{"compound": "Ga4As3Bi", "space_group": "Pmm2", "method": "PBEsol", "remark": "without LO-TO splitting", "highest optical phonon frequency at Γ [cm-1]": 258}
{"compound": "Cu3Au-type Ag3Au", "method": "PBE+D3(BJ)", "remark": "without LO-TO splitting", "highest optical phonon frequency at Γ [cm-1]": 179}
{"compound": "Mg2SiO4", "space_group": "#164", "system": "ε_biax = -1.5% in the (10-10) plane", "method": "PBEsol", "remark": "without LO-TO splitting", "highest optical phonon frequency at Γ [cm-1]": 981, "lab value": "unstrained Mg2SiO4 (spinel, Fd-3m): highest zone-centre phonon 837 cm⁻¹ (powder, micro-Raman)"}
{"compound": "L12 PtNi3", "space_group": "#221", "method": "EAM (force field)", "remark": "without LO-TO splitting", "highest optical phonon frequency at Γ [cm-1]": 287}
{"compound": "O3-NaScO2", "space_group": "R-3m", "system": "+2.4% uniaxial strain along [0001]", "method": "PET-MAD-S 1.6+D3(BJ) (machine-learned potential)", "remark": "without LO-TO splitting", "highest optical phonon frequency at Γ [cm-1]": 532}
{"compound": "CoFeB2", "space_group": "#38", "method": "SevenNet-l3i5 (machine-learned potential)", "remark": "without LO-TO splitting", "highest optical phonon frequency at Γ [cm-1]": 647}
{"compound": "B2NP", "space_group": "P-6m2", "method": "r²SCAN+rVV10", "remark": "without LO-TO splitting", "highest optical phonon frequency at Γ [cm-1]": 1361}
{"compound": "Au2S", "space_group": "#224", "system": "pressure: 3 GPa", "method": "AM05", "remark": "without LO-TO splitting", "highest optical phonon frequency at Γ [cm-1]": 426}